Calculated properties

When a Eu_La center (6-fold site) in weberite-type La₃NbO₇ (space group Pnma) (1 in every 12 substituted) is calculated with RS-DDH, the computed ε(lowest unoccupied) − ε(highest occupied) is 3.732 eV, the total spin magnetic moment of the cell is 6 Bohr magnetons and the largest atomic spin magnetic moment is 5.993 Bohr magnetons.

We ran rVV10 on a 2D slab of ScGeSe₃ (space group Cmc2₁) (2L) and found that its electronic density of states near the Fermi level (within about 0.2 eV) is 0.331 states/eV per atom.

We ran r²SCAN on Ta₂As₃P (space group C2/m) and found that its electronic density of states near the Fermi level (within about 0.4 eV) is 0.118 states/eV per atom.

When a neutral Sb vacancy in GeBi2Sb2Te7 (space group P-3m1) (36-atom cell, from the pure elements) is calculated with rVV10, the ΔEf is 1.84 eV.

When a (1 0 0)-oriented surface of Ta₅Pt (space group C2/m) (thickness t = 19.3 Å) is calculated with PBEsol, the E_surf is 3.63 J/m^2.

We ran RS-DDH on a Cl_Te center (site 3 of 3) in magnesium telluride (space group R3m) (1 in every 12 substituted) (remark: doubtful) and found that its total spin magnetic moment of the cell is 0.500 Bohr magnetons and its largest atomic spin magnetic moment is 0.017 Bohr magnetons.

When a V_Pd× center in CoPdSi₄ (space group R3̄m) (pure-element reservoirs, 24-atom supercell) is calculated with rSCAN (remark: doubtful: it includes the strain energy of another functional's geometry), the ΔEf is 2.57 eV.

When Ag substituting for Pd (next to 4 Cu, 4 In and 3 Ni) in PdNiCuIn2 (space group P3m1) (16.7% Ag) is calculated with r2SCAN+rVV10, the electronic density of states near the Fermi level (within about 0.4 eV) is 0.456 states/eV per atom.

When Nb₃Se₁₂I (space group P4/mnc) is calculated with MVS (remark: doubtful: the cell's symmetry or starting geometry may have kept it from a lower structure), the computed bandgap energy is 0.21 eV. When it is measured, the optical gap is 0.5 eV (optical conductivity edge).

We ran r²SCAN on a (1 1 0)-oriented surface of Tl₂Cu₂GeTe₄ (space group Fmm2) (thickness t = 12.4 Å) and found that its IP is 5.04 eV.

When a V_Hf× center (site 1 of 3) in a sheet of Hf₃ZrS₂Se₆ (36 atoms per supercell) is calculated with HSE06 (remark: doubtful: the cell, or its vacuum, may be too small for this result), the electron work function is 6.44 eV.

We ran r²SCAN on a Cd_Al center in AgAuAl₂O₄ (space group P6̄m2) (1 in every 8 substituted) and found that its unit cell dimension a is 2.954 angstrom, its c lattice constant is 12.19 angstrom, its mean dopant–neighbour distance over the 6 closest atoms is 2.162 angstrom and its volume change per atom is 4.084 %.

When BaGe₃Se₄ (space group Pm) is calculated with RS-DDH, the computed largest energy gap near the Fermi level is 0.981 eV and the computed ε(lowest unoccupied) − ε(highest occupied) is 0.981 eV.

When a Mg_Pt× center (next to 8 Mg and 6 Pt) in Mg₅IrPt₄ (space group P4/mmm) (40 atoms per supercell) is calculated with HSE06, the electronic density of states near the Fermi level (within about 0.4 eV) is 0.267 states/eV per atom.

When a film with its surfaces parallel to the (112̄0) planes of V₃PO₇ (around 8 Å in thickness, indices relative to the ordered structure's axes) is calculated with HISS, the largest atomic spin magnetic moment is 1.638 Bohr magnetons.

We ran DD-r2SCANH on a V_O× center (2-fold site) in SrBi₂Al₂O₇ (space group R32) (48 atoms per supercell) and found that its computed largest energy gap near the Fermi level is 3.717 eV and its computed ε(lowest unoccupied) − ε(highest occupied) is 3.717 eV.

We ran r²SCAN on a vanadium dopant on a Ta site in TaIrSi (space group Pnma) (1 in every 8 substituted) and found that its electronic density of states near the Fermi level (within about 0.4 eV) is 0.324 states/eV per atom.

When the (11-20) surface of ZrTa2WC4 (space group R3m) (6.3 Å film) is calculated with PBEsol, the E_surf is 3.31 J/m^2.

When a Ga_Cd center (site 4 of 4) in Cd₄HgSeTe₄ (space group Cm) (1 in every 12 substituted) is calculated with r²SCAN, the unit cell dimension a is 7.945 angstrom, the b-axis length is 4.587 angstrom, the c lattice constant is 18.80 angstrom, the mean dopant–neighbour distance over the 4 closest atoms is 2.740 angstrom and the volume change per atom is -0.126 %.

When the (001) surface of ScAu4 (space group I4/m) (8.1 Å film) is calculated with PBEsol, the E_surf is 1.58 J/m^2.

When Cs₄RhO₄ (space group I4/m) is calculated with LDA (remark: not the ground state), the largest atomic spin magnetic moment is 1.510 Bohr magnetons.

When Sr2SiS4 (space group Ama2) is calculated with r²SCAN, the computed largest energy gap near the Fermi level is 3.800 eV and the computed ε(lowest unoccupied) − ε(highest occupied) is 3.800 eV. Experimentally, Sr2SiS4 (monoclinic P21/m) has a band gap of 4.35 eV (powder, diffuse reflectance).

When HgVO3 (space group P-1) is calculated with LDA+U (remark: doubtful), the directionally averaged hole effective mass (harmonic mean) is 0.671 mₑ.

When a Ta_Al× center in Ta₅WAl₂C₄ (space group P3̄m1) (pure-element reservoirs, 48-atom supercell) is calculated with r2SCAN+SOC (remark: doubtful: it includes the strain energy of another functional's geometry), the ΔEf is 0.73 eV.

When a film with its surfaces parallel to the (111) planes of niobium (about 11 Å thick, with titanium in place of the outermost niobium) is calculated with r²SCAN, the electronic density of states near the Fermi level (within about 0.2 eV) is 1.295 states/eV per atom.

When an O_N center (site 2 of 3) in Ca₂MoN₃ (space group P1̄) (1 in every 18 substituted) is calculated with r²SCAN, the substitutional energy is -1.37 eV.

When a Bi_P center (site 3 of 3) in In₄P₂AsSb (space group Pmm2) (1 in every 8 substituted) is calculated with vdW-DF3-opt1, the substitutional energy is 0.57 eV.

We ran N12 on a (0 1 0)-oriented surface of CaMg₅Se₆ (space group C2/m) (thickness t = 11.7 Å) and found that its IP is 4.83 eV.

We ran PBEsol on AgCd₂AlS₄ (space group I4̄2m) and found that its Hill-averaged shear modulus GH is 19.19 GPa, its Young's modulus (Voigt–Reuss–Hill average) is 52.55 GPa, its C11 is 83.88 GPa, its C12 is 59.78 GPa, its C13 is 59.41 GPa and its C33 is 79.12 GPa.

We ran HSE06+D3 on a sheet of MoSeTe (space group Pnnm) (1 layer) and found that its mean nearest-neighbour distance is 2.570 angstrom, its thickness between the outermost atoms is 3.731 angstrom, its unit cell dimension a is 3.374 angstrom and its b-axis length is 5.824 angstrom.

When Al₃Sc₆In₂GaN₁₂ (space group P1̄) is calculated with PBEsol, the directionally averaged hole effective mass (harmonic mean) is 0.695 mₑ and the mixing energy relative to AlSc₂InN₄ and AlSc₂GaN₄ in the P2/m structure is 6.272 meV atom⁻¹.

We ran PBEsol on the (110) surface of VRuCoGa (space group F-43m) (4.1 Å film) and found that its electronic density of states near the Fermi level (within about 0.2 eV) is 0.698 states/eV per atom and its largest atomic spin magnetic moment is 0.000 Bohr magnetons.